| Crystal | Symmetry | lab value | Functional | Volume [Å³/atom] |
|---|---|---|---|---|
| Ca5PtGa2 | I4/mcm | - | DFT (r2SCAN) | 27 |
| Bi2CuO12Se4 | P2_1/c, No. 14 | - | r2SCAN+U | 16 |
| Co8Fe2Ni | C2/m, No. 12 | - | DFT (r2SCAN) | 11 |
| AlGa5Mn6 | Cmmm, No. 65 | - | DFT (r2SCAN) | 14 |
| La3AgFe4O12 | Pm | - | r2SCAN+U | 12 |
| MnPZr | P-62m, No. 189 | - | DFT (r2SCAN) | 15 |
| K2SrNb6Cl18 | R-3 | volume 24.00 Å³/atom (273 K, diffraction) | DFT (r2SCAN) | 25 |
| Ca8Ir2Sn | C2, No. 5 | - | DFT (r2SCAN) | 31 |
| Bi2Y5 | C2/c, No. 15 | - | r2SCAN+rVV10 | 31 |
| LaRuSn3 | Pm-3n, No. 223 | volume 23.34 Å³/atom (diffraction) | DFT (r2SCAN) | 24 |
| Cd3Cs2F12Y | R-3m, No. 166 | - | DFT (r2SCAN) | 20 |
| C2H10N2O12S4Zn3 | C2/c, No. 15 | volume 10.87 Å³/atom (296 K, diffraction) | r2SCAN+rVV10 | 10 |